[r²SCAN] Co2CuGa4 in P4/mmm, #123: cell volume per atom = 13.2 Å3/atom
[r2SCAN+rVV10] TiMnAuP in P4/nmm, #129: cell volume per atom = 14.1 Å3/atom
[r2SCAN+rVV10] Ca2SnS4 in I-4, #82: cell volume per atom = 30.1 Å3/atom
[r2SCAN+rVV10] MoMn3AlAs4 in P21/m, #11: cell volume per atom = 16.4 Å3/atom
[r²SCAN] MoO in P-1, #2: cell volume per atom = 11.8 Å3/atom
[r²SCAN] Ta4Mo2C5 in R-3m, #166: cell volume per atom = 11.6 Å3/atom
[r²SCAN] TiGe3N5 in P3m1, #156: cell volume per atom = 11.4 Å3/atom
[r2SCANh] CaZrTa2O6 in Pmmm, #47: cell volume per atom = 12.4 Å3/atom
[r2SCAN+rVV10] Ni2SiTe4 in P21/m, #11: cell volume per atom = 24.5 Å3/atom
[r²SCAN] CdV2O6 in Pbcn, #60: cell volume per atom = 11.1 Å3/atom; vs measured: CdV2O6 (C2/m): volume 12.01 Å³/atom (diffraction)
[r²SCAN] Zr3MoN5 in P63/mcm, #193: cell volume per atom = 11.2 Å3/atom
[r2SCAN+rVV10] PbTiO4 in Cmmm, #65: cell volume per atom = 12.1 Å3/atom
[r²SCAN] MgRu6Si5 in Immm: cell volume per atom = 12.6 Å3/atom
[r²SCAN] RbBaAs in F-43m, #216: cell volume per atom = 42.0 Å3/atom
[r²SCAN] U3N5 in P21/c, #14: cell volume per atom = 14.2 Å3/atom
[r2SCAN+U] Li2CuFeRh4O9 in P-6m2: cell volume per atom = 10.4 Å3/atom
[r²SCAN] Ti2NiGe2 in Pm: cell volume per atom = 15.4 Å3/atom
[r2SCAN+rVV10] (O2)Al2F8 in P-1, #2: cell volume per atom = 11.7 Å3/atom
[r2SCAN+U] orthorhombic NaMnO2: cell volume per atom = 10.8 Å3/atom; vs measured: volume 10.84 Å³/atom (diffraction)
[r²SCAN] MgFeGe in Pnnm: cell volume per atom = 16.3 Å3/atom
[r²SCAN] InWN3 in P21, #4: cell volume per atom = 19.0 Å3/atom
[r2SCAN+rVV10] CaMg4Te5 in I4/mmm, #139: cell volume per atom = 27.3 Å3/atom
[r2SCAN+rVV10] Y2ZrN2S2 in P2/c, #13: cell volume per atom = 18.1 Å3/atom
[r²SCAN] In2NbO5 in Pbcn, #60: cell volume per atom = 13.8 Å3/atom
[r2SCAN+rVV10] VO(AsO4) in P4/n, #85: cell volume per atom = 11.4 Å3/atom; vs measured: VO(AsO4) (P21/c): volume 11.92 Å³/atom (298 K, diffraction)
[r2SCAN+rVV10] Ag2Hg2GeO5 in P2/c, #13: cell volume per atom = 15.5 Å3/atom
[r²SCAN] Na4Mn2Sc3RhO10 in P-3m1, #164: cell volume per atom = 11.4 Å3/atom
[r2SCAN+rVV10] LaAuS in C2/m, #12: cell volume per atom = 24.7 Å3/atom
[r²SCAN] NaBaAlWO6 in P42/mmc, #131: cell volume per atom = 11.6 Å3/atom
[r2SCAN+U] Ca2Cu3Mn3Tc8O24 in Pm-3, #200: cell volume per atom = 10.8 Å3/atom
[r²SCAN] CaMgRh2O5 in P21/m, #11: cell volume per atom = 10.6 Å3/atom
[r²SCAN] SrScO in Cmcm: cell volume per atom = 25.1 Å3/atom